Calculated properties

FeSi-type ruthenium monosilicide, at 1.5 GPa by GGA-PBEsol -> volume 12.8 Å³ per atom
Sn2SiC (space group R3m) by rVV10 -> average DOS within approximately ±0.2 eV of the Fermi level 0.456 states/eV per atom, Fermi velocity averaged over the Fermi surface 6.296 10⁵ m/s
Ti2PbSnO6 (space group Pmm2) by GGA-PBEsol -> volume 19.3 Å³ per atom
monoclinic Ge4SeTe3 (space group No. 12) by LDA -> volume 24.6 Å³ per atom
3C-carborundum (space group No. 216) by PBE0@PBE -> calculated bandgap energy 2.92 eV; vs measured: band gap 2.3 eV (β (cubic, 3C))
rhombohedral magnesium zinc oxide MgZnO2 (space group No. 166) by r²SCAN (remark: doubtful: it includes the strain energy of another functional's geometry) -> E − E(C2/m) 2.63 meV per atom
tetragonal Li6Se2ClI (space group No. 123) by HSE06@PBE -> calculated smallest direct gap 4.406 eV
monoclinic zinc tin aluminum oxide ZnSnAl4O8 (space group No. 12) by SevenNet-l3i5 (machine-learned potential) -> volume 10.9 Å³ per atom
orthorhombic magnesium chromium molybdenum oxide Mg2CrMoO8 (space group No. 38), uniaxial strain ε = -2.25% along [100] by LDA+U -> volume 11.9 Å³ per atom
tetragonal caesium lead triiodide (space group No. 127) by GGA-PBEsol -> a-axis lattice constant 8.591 Å, unit-cell parameter c 6.369 Å, crystallographic density D_x 5.093 g/cm^3, mean nearest-neighbour distance 3.302 Å, minimum first-shell distance around Pb 3.153 Å, longest Pb–X distance (X = first-shell neighbor) 3.185 Å; vs measured: a = 8.827, c = 6.299 Å (β, tetragonal perovskite, high-temperature phase)
SrHg2 (space group P6/mmm) by LDA (remark: doubtful: the pseudopotential, basis or grid may have caused an error) -> volume 25.2 Å³ per atom; vs measured: volume 27.13 Å³/atom (diffraction)
cubic intermetallic PbLi2Sn (space group No. 225), strained +1.5% in shear between [110] and [001] by MACE-MPA-0 (machine-learned potential) -> lowest q = 0 optical phonon frequency ν_opt (minus sign if imaginary) 51.14 1/cm
monoclinic gallium aluminum arsenide Ga4AlAs5 (space group No. 8), uniaxial strain ε = +2% along [010] by GLLB-SC -> harmonic average of the effective mass of holes over crystal directions 0.103 m_e
rhombohedral TlScSeTe (space group No. 160), in the ErTlSeTe lattice by GGA-PBE -> mean nearest-neighbour distance 3.041 Å, mean distance d_avg of the 6 nearest atoms from the Sc site 2.924 Å
hexagonal intermetallic PbBi5 (space group No. 189) by r²SCAN -> volume 31.2 Å³ per atom
hexagonal TiSSe (space group No. 186), in the SnSSe lattice by GGA-PBE -> calculated smallest direct gap 0.247 eV
3R-molybdenum(IV) selenide (space group No. 160), -2% (0001) biaxial strain by GFN1-xTB (tight binding) (remark: doubtful: it relaxed to a cell whose proportions differ from the given one's by over 8%) -> lowest q = 0 optical phonon frequency ν_opt (minus sign if imaginary) 135.1 1/cm
tetragonal CdSnSeTe (space group No. 123) by GGA-PBE -> volume 28.2 Å³ per atom
tetragonal yttrium chromate(V) (space group No. 88), under biaxial strain of +2% in the (001) plane, other dimensions fixed by GGA-PBE -> net spin moment 0.17 Bohr magnetons per atom
monoclinic Nb5TaC3N3 (space group No. 8) by SevenNet-0 (machine-learned potential) -> volume 11.2 Å³ per atom
CaPbZrTiO6 (space group Pmm2) by GGA-PBEsol (remark: without LO-TO splitting) -> highest Γ-point phonon frequency 790 1/cm
HfCoNiSi2 (space group I-4m2), +1% uniaxial strain along [110], other dimensions held by GGA-PBEsol -> net spin moment 0.11 Bohr magnetons per atom
Pb2ScNbO6 (space group P4/mmm) by GGA-PBE (remark: doubtful) -> electron effective mass m* 0.45 m_e
laffittite (HgAgAsS3) by r²SCAN -> volume 22.7 Å³ per atom; vs measured: volume 21.86 Å³/atom (diffraction)
ZrTiO4 (space group P21/m), at 6 GPa by MACE-MPA-0 (machine-learned potential) -> volume 11.0 Å³ per atom
4H-germanium (space group No. 194) by GFN1-xTB (tight binding) -> lowest q = 0 optical phonon frequency ν_opt (minus sign if imaginary) 41.65 1/cm
rhombohedral Ge2BiSb3Te8 (space group No. 160), +1% (0001) biaxial strain by LDA -> average DOS within approximately ±0.4 eV of the Fermi level 0.422 states/eV per atom
hexagonal tantalum(III) nitride (space group No. 186) by GGA-PBEsol -> elastic modulus C13 219.7 GPa, elastic modulus C33 555.8 GPa, elastic modulus C44 52.41 GPa, Hill-averaged Poisson ratio 0.377, polycrystalline longitudinal elastic wave velocity v_l 5.323 km/s, transverse acoustic velocity v_T in polycrystalline form 2.364 km/s
niobium tungsten sulfide NbW2S6, 2D sheet, uniaxial strain of -2.4% parallel to the shortest primitive vector by LDA -> a-axis lattice constant 3.110 Å, length of lattice vector b 16.66 Å, mean nearest-neighbour distance 2.384 Å, separation of the outermost nuclei along the surface normal 3.135 Å, minimum first-shell distance around Nb 2.407 Å, longest Nb–X distance (X = first-shell neighbor) 2.452 Å
trigonal indium gallium phosphide InGaP2 (space group No. 156), -4.5% (0001) biaxial strain by r²SCAN -> volume 21.4 Å³ per atom
NiO, sheet by WC -> net spin moment 0.52 Bohr magnetons per atom
monoclinic H4NiO2BrCl (space group No. 8) by MS2 -> net spin moment 0.22 Bohr magnetons per atom